| Crystal | Space group | Case | experiment | Method | Calculated smallest direct gap [eV] |
|---|---|---|---|---|---|
| TiSi2O6 | C222 | +1% biaxial strain in the (001) plane | - | PBE | 4.129 |
| triclinic Be4La2YScO10 | P1 | - | - | HSE06 | 6.049 |
| rhombohedral ordered Mg1.5Zn0.5SnO4 | R-3m | - | - | PBEsol | 1.281 |
| post-perovskite MgGeO3 | - | - | MgGeO3 (Pbca): optical gap 5.68 eV (polycrystal, 295 K, diffuse reflectance) | PBE+D3(BJ) | 2.834 |
| monoclinic ordered Ge2.5Sn0.5N4 | Pm | (100) in-plane biaxial strain of +0.5% | - | HSE06 | 2.669 |
| GaNbO4 | Cmmm | - | - | PBEsol | 1.534 |
| rhombohedral PbZnSeTe | R3m | - | - | HSE06@PBE | 1.933 |
| hexagonal AlB5N6 | P-62m | at 1.5 GPa | - | GFN1-xTB (tight binding) | 2.330 |
| monoclinic In6Te2Se3S | Cm | (010) in-plane biaxial strain of -4.5% | - | PBE+D3(BJ) | 0.228 |
| SnGeO4 | Cmmm | +2.25% shear strain between [010] and [001] | - | PBE0@PBE | 3.071 |
| Mg3CdO4 | Pm-3m | -1% biaxial strain in the (001) plane | - | r2SCAN | 3.959 |
| monoclinic ordered Mg0.25Zn0.75S0.25Se0.75 | Pm | (001) in-plane biaxial strain of +2% | - | PBE0@PBE | 3.273 |